compound  symmetry  theory  volume [Å³/atom]  experiment
NaGaCr₂O₄  R3m  r2SCAN+U  11.1  -
ScZrMn3Ga  P63mc  r2SCAN  16.9  -
Zn₃HfPN₅  P2₁  r2SCAN+rVV10  11.4  -
ZnO  Cmcm  r2SCAN  10.4  ZnO (P63mc): volume = 11.90 Å³/atom (293 K, diffraction)